DFT-PBEsol gives MgSiN2 (space group P3m1) a wavenumber of the lowest-lying optical phonon at the Brillouin zone centre (negative if imaginary) of 202.6 cm-1. Experiment gives unstrained BiO4Re (Cmcm) a volume of 13.20 Å³/atom (diffraction). PET-MAD-S 1.6 (machine-learned potential) gives orthorhombic BiO4Re (space group Cmcm) (uniaxial strain ε = -2% along [001]) a mean atomic volume of 13.1 Å³/atom. In experiments on unstrained AuHf2 (I4/mmm), the volume is 20.19 Å³/atom (diffraction). DFT-PBE gives tetragonal AuHf2 (space group I4/mmm) ((001) in-plane biaxial strain of -0.75%) a mean atomic volume of 20.4 Å³/atom. DFT-PBEsol gives tetragonal BiGeSbTe4 (space group I-4m2) a lattice parameter along the a axis of 6.080 Å, a cell parameter along the c axis of 11.91 Å, a volumetric mass density of 6.889 g cm⁻³ and a nearest-neighbor distance averaged over all atoms of 2.990 Å. DFT (LDA) gives trigonal Ge3Sb4 (space group P31c) a mean atomic volume of 29.8 Å³/atom. DFT (r2SCAN) predicts that orthorhombic Hf3O8Zr (space group Immm) (fixed ZrTi3O8 cell) has a hole effective mass (harmonic mean over directions) of 1.827 m_0. DFT (r2SCAN) predicts that an isolated sheet of Ga2SSe (remark: doubtful) has an E_vac − E_VBM of 6.15 eV. PET-OMat-S (machine-learned potential) gives monoclinic Ge2Si6VW3 (space group Cm) ((100) in-plane biaxial strain of -2%) a mean atomic volume of 13.5 Å³/atom. Measurements on CSi (3C, F-43m) find a formation enthalpy of -62.7 kJ/mol (298 K). revTPSS predicts that 21R-CSi (remark: doubtful: it includes the strain energy of another functional's geometry) has a ΔHf of 0.38 eV/atom. BLYP predicts that orthorhombic HfPdSi4 (space group Amm2) (at 4 GPa) has a DOS near EF (about ±0.2 eV) of 0.483 states/eV per atom. r²SCAN+D3(BJ)-ATM gives tetragonal NbO8Sc2Ta (space group I-4) ((001) in-plane biaxial strain of -1%) a hole effective mass (harmonic mean over directions) of 1.740 m_0. DFT-PBE predicts that rhombohedral AgAlSSe (space group R3m) ((0001) in-plane biaxial strain of +1.5%) has a lattice parameter along the a axis of 4.147 Å, a cell parameter along the c axis of 19.78 Å, a volumetric mass density of 4.157 g cm⁻³, a nearest-neighbor distance averaged over all atoms of 2.349 Å, a shortest bond length from S to its first coordination sphere of 2.169 Å and a first-shell S bond distance (max.) of 2.169 Å. MACE-MPA-0 (machine-learned potential) gives monoclinic CoLi2O4Ti (space group C2/m) a mean atomic volume of 9.4 Å³/atom. DFT-PBEsol predicts that monoclinic GaLiS2 (space group Cm) has a configurational energy (Pna21 ordering taken as zero) of 125.5 meV per atom. DFT (r2SCAN) gives trigonal BP2Sc (space group P-3m1) (at 2.5 GPa) a lattice parameter along the a axis of 3.272 Å, a cell parameter along the c axis of 12.77 Å, a volumetric mass density of 3.302 g cm⁻³, a nearest-neighbor distance averaged over all atoms of 2.239 Å, a shortest bond length from B to its first coordination sphere of 1.983 Å and a first-shell B bond distance (max.) of 1.983 Å. DFT-PBEsol predicts that YSc5N6 (space group P2/m) has a ΔHf of -2.03 eV/atom. DFT-PBE predicts that rhombohedral Ag4Cd2InPd (space group R-3m) (at 6 GPa) has a DOS near EF (about ±0.2 eV) of 0.274 states/eV per atom. PET-OMat-S (machine-learned potential) gives trigonal C2GeSnV2 (space group P3m1) (remark: doubtful: it includes the strain energy of another functional's geometry) a ΔHf of 0.31 eV/atom. GW (G0W0 from PBE) gives trigonal C6GeSi5 (space group P3m1) ((0001) in-plane biaxial strain of -4.5%) a calculated Eg^dir of 3.870 eV. DFT-PBEsol predicts that MoFe (space group Cmme) has a first-shell Mo bond distance (max.) of 3.103 Å. GFN1-xTB (tight binding) predicts that hexagonal MoSSe (space group P-6m2) ((0001) in-plane biaxial strain of +0.8%) (remark: doubtful: it relaxed to a cell whose proportions differ from the given one's by over 8%) has an energy relative to the unstrained structure of 1.281 meV per atom and a mean in-plane stress (negative in compression) of 1.321 GPa. DFT-PBE gives NaLaHf2O6 (space group I-42m) (+2% biaxial strain in the (110) plane, other dimensions held) a calculated VBM–CBM gap of 3.78 eV. DFT-PBEsol gives Hf2NbN3 (space group Cmcm) a mean atomic volume of 11.1 Å³/atom. SCAN predicts that NaTlZn2F6 (space group Pmm2) (at 7.5 GPa) (remark: doubtful) has a hole effective mass (harmonic mean over directions) of 1.232 m_0.